Calculated properties

IrCs2F6 (space group P-3m1) was studied in r²SCAN, where its calculated VBM–CBM gap equals 0.6 eV.

IrScY2 (space group P21/c) was studied in GGA-PBE, where its calculated VBM–CBM gap equals 0.0 eV.

Within r²SCAN, WHgSr2O6 (space group P21/c) is found to have a calculated VBM–CBM gap of 2.2 eV.

Within DD-RSH-CAM, BeMgC (space group P63/mmc) is found to have a calculated VBM–CBM gap of 1.1 eV.

ScBN2 (space group I-42d) was studied in TASK, where its calculated VBM–CBM gap equals 1.8 eV.

AgGaI4 (space group I-4) was studied in HSE06, where its calculated VBM–CBM gap equals 3.5 eV.

Within rev-vdW-DF2, AgGaCl4 (space group P-1) is found to have a calculated VBM–CBM gap of 2.9 eV.

Within GGA-PBE, NiAs-type TiSb (space group P63/mmc) is found to have a calculated VBM–CBM gap of 0.0 eV.

NpCuFrTe3 (space group Cmcm) was studied in r²SCAN+rVV10, where its calculated VBM–CBM gap equals 0.5 eV.

Within GGA-PBEsol, La6Ru3I2 (space group P-3m1) is found to have a calculated VBM–CBM gap of 0.0 eV.

Within HSE06, α-HC(NH2)2SnI3 (space group Amm2) is found to have a calculated VBM–CBM gap of 1.1 eV.

Ta2Fe3Mn3O12 (space group P1) was studied in r²SCAN, where its calculated VBM–CBM gap equals 0.3 eV.

In experiments on TiO2 (C2/m), the band gap is 3.0 eV (TiO2 (B), n-type). Within DD-r²SCANH, TiO2(B) (space group C2/m) is found to have a calculated VBM–CBM gap of 4.9 eV.

GaPbLiF6 (space group P312) was studied in r²SCANh, where its calculated VBM–CBM gap equals 6.4 eV.

In the lab, Li3AlP2 (orthorhombic, Cmce) shows a band gap of 2.75 eV (approximate value). Li3AlP2 (space group Ibam) was studied in DD-r²SCANH, where its calculated VBM–CBM gap equals 2.6 eV.

As measured, TaRbN2 (Pbca) has a band gap of 2.5 eV (powder, diffuse reflectance). TaRbN2 (space group R-3m) was studied in HSE06, where its calculated VBM–CBM gap equals 1.9 eV.

Within r²SCAN+U, PdNiNa2F6 (space group R3) is found to have a calculated VBM–CBM gap of 2.3 eV.

BiTlCs2Cl6 (space group Fm-3m) was studied in HSE06, where its calculated VBM–CBM gap equals 2.7 eV.

Experiment gives Bi0.5Na0.5TiO3 (rhombohedral perovskite, R3c) a band gap of 3.3 eV. Within HSE06, Ti2BiNaO6 (space group R3) is found to have a calculated VBM–CBM gap of 4.0 eV.

TaTiLaO6 (space group P312) was studied in HSE06, where its calculated VBM–CBM gap equals 5.2 eV.

Within r²SCAN+U, TlSr2MnO5 (space group Ima2) is found to have a calculated VBM–CBM gap of 1.4 eV.

Within HSE06, Li3PS4 (space group I-42m) is found to have a calculated VBM–CBM gap of 4.0 eV.

Cu2Rh2LaB (space group Cmm2) was studied in r²SCAN, where its calculated VBM–CBM gap equals 0.0 eV.

Within HSE06, Mg7Y2S10 (space group Cm) is found to have a calculated VBM–CBM gap of 2.9 eV.